Task: estimate the PET-MAD-S 1.6+D3(BJ) (machine-learned potential) result for Ga8P3As5 (space group #160).
Answer: average volume per atom 21 A^3/atom

Task: estimate the PET-OMat-S (machine-learned potential) result for GeSi5 (space group #156).
Answer: bulk modulus K 82 GPa

Task: estimate the DFT (LDA) result for W3MoS3Se5 (space group Cm) (+0.8% biaxial strain in the (100) plane).
Answer: calculated band-gap energy 0.7 eV

Task: estimate the DFT (LDA) result for PbSiGe2 (space group #115) (ε_biax = -1% in the (001) plane).
Answer: DOS within ~0.2 eV of E_F 0.056 states/eV per atom, strain energy per atom 1.803 meV atom⁻¹ and mean biaxial stress (tension positive) -1.132 GPa

Q: What does MACE-MPA-0 (machine-learned potential) give for ScTaO4 (space group Cmc21)?
A: The formation energy per atom is -3.3 eV atom⁻¹.

Task: estimate the DFT-PBEsol result for Sc2AlGaO6 (space group #8) (ε_biax = +2.4% in the (010) plane) (remark: doubtful).
Answer: hole effective mass m_h* harmonically averaged over directions 3.019 m₀

Q: What does SevenNet-0 (machine-learned potential) give for ScInAl2O6 (space group R3)?
A: The shear modulus (VRH average) is 86.34 GPa, the Young's modulus (Voigt–Reuss–Hill average) is 221.7 GPa, the single-crystal elastic constant C11 is 340.1 GPa, the single-crystal elastic constant C12 is 152.7 GPa, the single-crystal elastic constant C13 is 93.59 GPa and the single-crystal elastic constant C33 is 228.1 GPa.

Task: estimate the DFT-PBEsol result for B2 RuTi (space group #221).
Answer: bulk modulus K 235 GPa

As measured, GaP (F-43m) has a volume of 20.24 Å³/atom (diffraction).
Task: estimate the PET-MAD-S 1.6 (machine-learned potential) result for zinc-blende GaP (space group F-43m).
Answer: average volume per atom 20 A^3/atom

Q: What does DFT (LDA) give for Pb2BiTaO6 (space group #148) (remark: doubtful)?
A: The hole effective mass m_h* harmonically averaged over directions is 0.495 m₀.

Q: What does revTPSS give for HfTaTi2O8 (space group #47)?
A: The spin polarization P close to the Fermi level is 42.97 % and the maximum site-projected spin moment is 0.455 μ_B.

Q: What does DFT-PBEsol give for Nb4AlC3 MAX phase (+1.5% uniaxial deformation along [1-100], cell otherwise fixed)?
A: The DOS within ~0.4 eV of E_F is 0.291 states/eV per atom, the strain energy per atom is 3.752 meV atom⁻¹ and the tension-positive uniaxial stress is 6.443 GPa.

Task: estimate the r2SCAN+D3(BJ) result for WHf2TiS5Se3 (space group Pm).
Answer: mean distance between the titanium site and the 6 closest atoms 2.496 Å

Task: estimate the PBEsol+U result for Sn3GeO8 (space group #65).
Answer: calculated minimum direct band gap 0.522 eV

Q: What does SevenNet-l3i5 (machine-learned potential) give for InAl2P2As (space group #156) (shear strain of +2.25% between the [1-100] and [11-20] directions)?
A: The strain energy per atom is 1.318 meV atom⁻¹ and the τ is 0.804 GPa.

Q: What does DFT-PBE give for cubic Li3Bi (space group Fm-3m) (+2.4% biaxial strain in the (001) plane, other dimensions held)?
A: The m_e* is 0.35 m₀.